DFT results

We ran RPBE on BaPbTiSnO6 in P42/mmc (remark: doubtful) and found that its hole eff. mass (directional harmonic avg.) is 1.624 m₀.
We ran GGA-PBEsol on TiMo6 in Fmmm (-1.6% biaxial strain in the (010) plane) and found that its lattice constant a is 3.076 Å, its b is 4.528 Å, its cell length c is 30.34 Å, its D_calc is 9.803 g/cm^3, its ⟨dNN⟩ is 2.652 Å and its d_min(Mo–first shell) is 2.644 Å.
Measurements on Sn (diamond cubic (alpha-Sn), Fd-3m) find a highest zone-centre phonon of 198 cm⁻¹ (film, 300 K, Raman spectroscopy). When α-elemental tin in Fd-3m (-0.75% biaxial strain in the (001) plane) is calculated with PET-OMat-S (machine-learned potential) (remark: without LO-TO splitting), the highest-frequency Γ mode without LO–TO splitting is 180 cm^-1.
When LaPt2Si in R-3m (-1% uniaxial strain along [11-20]) is calculated with GGA-PBE, the density of states within about 0.2 eV of the Fermi energy is 0.456 states/eV per atom, the Fermi velocity averaged over the Fermi surface is 6.095 10⁵ m/s, the elastic strain energy is 0.802 meV/atom and the uniaxial stress (+ tensile, − compressive) is -1.225 GPa.